Calculated properties

MoN in P6_3/mmc, (11-20)-oriented surface, film 4.3 angstroms in thickness by DFT-r2SCAN => surface energy per unit area 2.56 J m⁻²
cubic GaP, (110)-oriented surface, film 9.7 angstroms in thickness by rSCAN (remark: doubtful: it includes the strain energy of another functional's geometry) => surface energy per unit area 0.91 J m⁻²; vs measured: surface energy 1.9 J/m² (zinc-blende, (110) face)
MoSn2 in P6222 by vdW-DF-cx (remark: doubtful: it includes the strain energy of another functional's geometry) => enthalpy of formation 0.19 eV/atom
In3Sb3SeS8 in Cm by PBE+D3(BJ) => mean atomic volume 23.2 A^3/atom
CuCrS2 in R3m by DFT-PBE => unit cell dimension a 3.528 Å, c-axis length 18.42 Å, density ρ 4.508 g/cm3, avg. NN distance rNN 2.301 Å, min. internuclear distance 2.217 Å; vs measured: a = 3.481, c = 18.697 Å (300 K, diffraction)
Li2La2Si2Ge in Cmc2_1 by DFT-PBEsol => density ρ 4.853 g/cm3, avg. NN distance rNN 2.705 Å, unit cell dimension a 4.477 Å, lattice parameter b 18.70 Å, c-axis length 6.871 Å, mean Ge–neighbor distance (3 nearest neighbors) 2.485 Å
Hf2VRe3 in P63/mmc by DFT-PBE => mean atomic volume 17.1 A^3/atom
HfSi2 in C2/c, Ge(Si) (next to 4 Hf and 4 Si), sublattice concentration 1/20 by DFT-PBEsol => substitution energy E_sub 0.19 eV
Sn3SiC4 in P-43m by DFT-r2SCAN => B0 157 GPa
Ba4SnPbO8 in P2/m by DFT-r2SCAN (remark: doubtful: it includes the strain energy of another functional's geometry) => enthalpy of formation -2.36 eV/atom
InGaAl2N4 in Cm, Mg substituting for Al (site 2 of 4), 1 in 8 by DFT-r2SCAN (remark: doubtful) => total magnetization of the cell 0.403 μ_B, maximum local spin moment 0.075 μ_B
In4Al2PAs5 in Cm by DFT-PBEsol => electron band mass 0.04 m₀
Ti2CO2 in I-4m2, (100) surface, 9.8 Å film by DFT-PBE (remark: doubtful: it includes the strain energy of another functional's geometry) => surface energy per unit area 0.94 J m⁻²
HfMoN2 in P-6m2, (11-20)-oriented surface, film 6.0 angstroms in thickness by DFT-PBEsol => surface energy per unit area 1.88 J m⁻²
ZrGe2SiO8 in Cmmm, (100)-oriented surface, film 9.3 angstroms in thickness by DFT-PBEsol => surface energy per unit area 1.02 J m⁻²
In4GaAlAs5P in Cm by PET-OMAD-S (machine-learned potential) => B0 60 GPa